Computed values

DFT (PBEsol) predicts that Si<sub>3</sub>Ge<sub>2</sub>Sn (010) in Imm2, #44 (hydrogen-terminated film, 8.1 Å thick) has a γ (relative to bulk and molecular H<sub>2</sub>) of 0.246 J/m^2. LDA (VWN) predicts that NbMnP (010) in Pnma, #62 (t<sub>film</sub> = 7.1 Å) (remark: doubtful: it includes the strain energy of another functional's geometry) has a surface energy σ of 3.1 J/m^2. SevenNet-l3i5 (machine-learned potential) gives KRbTa2O6 in C2/m a bulk modulus K of 65 GPa. DFT (r2SCAN) gives TaNbN2 in Imm2 (remark: doubtful) a density of states within about 0.2 eV of the Fermi energy of 0.043 states/eV per atom. PBE+D3(BJ) predicts that the point defect Bi<sub>S</sub> in ordered GaTe<sub>0.25</sub>Se<sub>0.5</sub>S<sub>0.25</sub> in R3m, #160 (1 in every 4 substituted) has an a of 3.875 Å, a cell length c of 47.34 Å, an average nearest-neighbor distance at the 3-coordinate dopant site of 2.670 Å and a relative change in mean atomic volume of 2.277 %. r2SCAN+SOC predicts that AgCuIn<sub>4</sub> (110) in Cmme, #67 (t<sub>film</sub> = 9.4 Å) (remark: doubtful: it includes the strain energy of another functional's geometry) has a surface energy σ of 0.6 J/m^2. SCAN gives AgCuGa<sub>2</sub>O<sub>4</sub> (11-20) in P-6m2, #187 (t<sub>film</sub> = 7.5 Å) a theoretical energy band gap of 0.6 eV. HSE06@PBE gives a two-dimensional crystal of ordered GaTe<sub>0.5</sub>Se<sub>0.25</sub>S<sub>0.25</sub> in Cm, #8 (layer number N = 1) a theoretical smallest valence-to-conduction band gap at the same k-point of 2.223 eV. Measurements on InSb (F-43m) find an ionisation energy of 4.8 eV (photoemission threshold). hybrid DFT (HSE06) predicts that wurtzite InSb (10-10) in P6<sub>3</sub>mc, #186 (t<sub>film</sub> = 12.1 Å) has a valence band maximum below the vacuum level of 4.9 eV. DFT (PBEsol) predicts that the point defect Co<sub>Fe</sub> in LaFe<sub>4</sub>Sb<sub>12</sub> in Im-3, #204 (x_Co = 12.5%) has a net spin magnetisation per cell of 0.306 Bohr magnetons and a largest local magnetic moment (spin contribution) of 0.092 Bohr magnetons. revPBE predicts that CoNiSi<sub>2</sub> (001) in P2<sub>1</sub>, #4 (t<sub>film</sub> = 4.4 Å) has a work function Φ of 4.5 eV. r2SCAN+D3(BJ) gives the point defect Cl<sub>Se</sub> (site 1 of 3) in SnPt<sub>2</sub>Se<sub>6</sub> in P-3m1, #164 (1 in every 24 substituted) an a of 3.754 Å, a cell length c of 16.84 Å, an average nearest-neighbor distance at the 3-coordinate dopant site of 2.573 Å and a relative change in mean atomic volume of 0.361 %. PBE0+D3(BJ) gives LaY<sub>3</sub>Al<sub>4</sub>O<sub>12</sub> in Im-3m, #229 (remark: doubtful: it includes the strain energy of another functional's geometry) a mixing energy relative to LaAlO<sub>3</sub> and YAlO<sub>3</sub> in the Pm-3m structure of 3.827 meV atom⁻¹. PBE+D3(BJ) predicts that ordered Hf<sub>0.5</sub>Zr<sub>0.5</sub>SnS<sub>2</sub>Se<sub>2</sub> in C2/m, #12 has an enthalpy of formation of -0.9 eV/atom. SevenNet-l3i5 (machine-learned potential) predicts that the point defect Li<sub>i</sub><sup>0</sup> in BaS<sub>2</sub> in C2/c, #15 (24-atom cell, Ba-rich growth conditions) has a formation energy of -0.6 eV. WC predicts that ordered Ga<sub>0.5</sub>Al<sub>0.5</sub>Sb (010) in Cm, #8 (t<sub>film</sub> = 8.2 Å) has a density of states within about 0.2 eV of the Fermi energy of 0.324 states/eV per atom. DFT (PBE) predicts that LiGaAsI (11-20) in R3m, #160 (t<sub>film</sub> = 6.2 Å) has an electron affinity χ of 4.1 eV. DFT (r2SCAN) gives CdHgZnTe<sub>3</sub> (100) in Imm2, #44 (t<sub>film</sub> = 9.0 Å) a surface energy σ of 0.2 J/m^2. RPBE gives Fe<sub>5</sub>ZnO<sub>8</sub> in F-43m, #216 (remark: not the ground state) a theoretical energy band gap of 0.0 eV. DFT (PBEsol) predicts that ScInGa2O6 in R3 has an a of 5.221 Å and a cell length c of 13.79 Å. DFT (PBEsol) gives the point defect H<sub>i</sub><sup>0</sup> in ordered Zr<sub>0.75</sub>Ti<sub>0.25</sub>O<sub>2</sub> in I-42m, #121 (relative to the pure elements, supercell of 24 atoms) a formation energy of 1.9 eV. hybrid DFT (HSE06) predicts that InAl<sub>2</sub>P<sub>3</sub> (010) in Imm2, #44 (t<sub>film</sub> = 5.9 Å) has a theoretical smallest valence-to-conduction band gap at the same k-point of 1.370 eV. As measured, SiO2 (C2221) has a volume of 15.08 Å³/atom (diffraction). DFT (PBE) predicts that orthorhombic tridymite (SiO<sub>2</sub>) in C222<sub>1</sub>, #20 has an atomic volume of 16 Å³/atom. DFT (PBEsol) gives ordered InP<sub>0.5</sub>Sb<sub>0.5</sub> in P3m1, #156 an a of 4.355 Å, a cell length c of 7.199 Å, a mass density of 5.369 g cm⁻³, a mean nearest-neighbor separation of 2.615 Å and a shortest interatomic distance of 2.548 Å.